Computed values

YTiRu2 (P4/mmm) by LDA (remark: without LO-TO splitting) => highest zone-center phonon 311 cm-1
orthorhombic SrCuO2 by HSE06 (remark: without LO-TO splitting) => highest zone-center phonon 585 cm-1 [experimental value: highest zone-centre phonon 580 cm⁻¹ (single crystal, polarized far-infrared reflectivity fit)]
SrO4 (P2/m, no. 10) by r²SCAN+D3(BJ) (remark: without LO-TO splitting) => highest zone-center phonon 1407 cm-1
In2PbCl2Br2 (C2/m) by rVV10 (remark: without LO-TO splitting) => highest zone-center phonon 192 cm-1